Crystal, Symmetry, System, Theory, Remark, Result, experimental value
CoCu2Se4Sn, "I-42m, tetragonal", -, vdW-DF-cx, -, density of states within about 0.2 eV of the Fermi level 0.446 states/eV per atom; spin polarisation near the Fermi level -51.37 %; largest spin moment on one atom 2.023 μB, -
Ni2SnSb, P-6m2, "+2.25% biaxial strain in the (11-20) plane, other dimensions held", DFT-r2SCAN, -, "density of states within about 0.2 eV of the Fermi level 0.510 states/eV per atom; mean Fermi velocity 6.369 10⁵ m/s; energy relative to the unstrained cell 13.95 meV/atom; mean in-plane stress, positive in tension 5.643 GPa", -
FeMnNi2, "Pmm2, orthorhombic", -, DFT-r2SCAN, -, net magnetic moment 1.8 μB per atom, -
AgCr2O8Sc, "I-4m2, tetragonal", -, mBJ, -, theoretical band gap 1.0 eV, -
CaMg2S3, C2/c, -, DFT-r2SCAN, -, volume 19 Å³ per atom, -
CeFS, "P4/nmm, tetragonal", +1.5% biaxial strain in the (001) plane, DFT-PBEsol, -, volume 18 Å³ per atom, unstrained CeFS (P4/nmm): volume = 18.58 Å³/atom (diffraction)
Ta8NiC4S8, R-3m, -0.5% biaxial strain in the (0001) plane, DFT-PBEsol, -, lattice constant a 6.491 Å; lattice constant c 25.19 Å; density 9.814 g/cm³; mean distance to the nearest neighbour 2.278 Å; shortest distance from S to its first shell of neighbours 2.345 Å; longest distance from S to its first shell of neighbours 2.515 Å, -
GaMnNb, "I4mm, tetragonal", -, MACE-MPA-0 (machine-learned potential), without LO-TO splitting, highest zone-center phonon frequency 195 cm⁻¹, -
PdPtSb2Yb2, "P-4m2, tetragonal", -, DFT-PBEsol, -, Poisson's ratio (Hill average) 0.320; longitudinal speed of sound in a polycrystal 3.627 km/s; transverse speed of sound in a polycrystal 1.864 km/s; elastic Debye temperature 218.4 K, -
MoNbS8W2, "P3m1, trigonal", +2.4% uniaxial strain along [1-100], N12, -, density of states within about 0.4 eV of the Fermi level 0.202 states/eV per atom, -
Ca3O6V2, "R-3c, rhombohedral", -, PBEsol+DMFT, -, theoretical band gap 0.3 eV, -
Fe4GaTi3, "P4/mmm, tetragonal", "+4.5% biaxial strain in the (001) plane, other dimensions held", TM, -, "energy relative to the unstrained cell 67.27 meV/atom; mean in-plane stress, positive in tension 17.62 GPa", -
NRhSr2Zn, "P4/mmm, tetragonal", -, DFT-PBEsol, -, elastic constant C33 294.0 GPa; elastic constant C44 30.60 GPa; Poisson's ratio (Hill average) 0.270; longitudinal speed of sound in a polycrystal 4.650 km/s; transverse speed of sound in a polycrystal 2.610 km/s; elastic Debye temperature 311.5 K, -
AsB4NP2, "P3m1, trigonal", -, DFT-PBEsol, -, formation energy -0.1 eV per atom, -
MgNiPdSc, "F-43m, cubic", -, DFT (LDA), -, formation energy -0.6 eV per atom, -
Ba2YZrO6, C2/m, "+2.25% biaxial strain in the (010) plane, other dimensions held", DFT (LDA), -, density of states within about 0.2 eV of the Fermi level 0.976 states/eV per atom, -